Compound, Symmetry, Method, Result, experiment
AlLa2Ge2, Cmcm, LDA, E_form -0.76 eV per atom, -
LaCoGe2, Cmcm, r²SCAN, volumetric mass density 7.42 g/cc; density of states at the Fermi energy 0.51 per eV per atom, -
PdSn, P63/mmc, r²SCAN, magnetization M 0.00 Bohr magnetons per atom, -
K3NiF6, R-3m, r2SCAN+U, mean atomic volume 17.0 Å³ per atom, -
C3H4O2Se, P21, r2SCAN+D4, volumetric mass density 2.24 g/cc; decomposition energy (negative if stable) 264 meV per atom, -
rhombohedral TaAgO3, R3c, PBE, magnetization M 0.00 Bohr magnetons per atom, -
Na2KP, Pmmn, LAK, E_form -0.42 eV per atom, -
InOCl, Pmmn, DD-r2SCANH with spin-orbit coupling, DD-r2SCANH minimum direct gap minus fundamental gap 0.28 eV, -
MnLi3F5, Cmc21, PBE, E_form -2.71 eV per atom, -
SrBaAt4, Pm, the RPA on the volume (on PBEsol's orbitals), RPA equilibrium volume 47.55 Å³ per atom, -
AuSr2As, Fm-3m, PBE, calculated direct gap Eg^dir 0.73 eV, -
CdCO3, R3m, HSE06, calculated direct gap Eg^dir 3.31 eV, -
YRb3Cl6, Fm-3m, HSE06, calculated energy band gap 6.01 eV, -
GaLiP2S6, P-31c, r2SCAN+rVV10, mean atomic volume 19.8 Å³ per atom, -
CdZn4Te5, I-4, HSEsol, calculated energy band gap 2.05 eV, -
EuCN2, Pnma, r²SCAN, mean atomic volume 16.1 Å³ per atom, -
Ga2PbBaS6, P1, r²SCAN, calculated energy band gap 1.56 eV, -
Ag4NaP2, Cmmm, r2SCAN+rVV10, E_form -0.11 eV per atom, -
Hg2EuNa2, P-3m1, PBE, mean atomic volume 32.1 Å³ per atom, -
AgCs2IBr2, Cmc21, HSEsol, calculated direct gap Eg^dir 3.42 eV; calculated Eg (with SOC) 3.33 eV; volumetric mass density 3.78 g/cc; decomposition energy (negative if stable) 88 meV per atom, "AgCs2IBr2 (Pnma): optical gap 3.53 eV (powder, UV-vis spectrum), band gap 3.53 eV (powder, UV-vis absorption)"
ReCs2Cl6, Fm-3m, "r2SCAN+rVV10, fully quasi-harmonic", "αV/3 at room temperature (r2SCAN, full QHA) 61.3 ×10⁻⁶ K⁻¹", -
TaLuO4, P4/nbm, r2SCANh, calculated energy band gap 5.57 eV, -
In4Se3, R-3m, r²SCAN, volumetric mass density 5.33 g/cc; decomposition energy (negative if stable) 287 meV per atom; energy of cohesion 2.75 eV per atom; density of states at the Fermi energy 0.33 per eV per atom, -
Ni3Li2F12, P2, r²SCAN, maximum local magnetic moment 1.63 μB; Js 0.00 T; energy of the lowest non-ferromagnetic order relative to the ferromagnetic state -9 meV per magnetic atom, -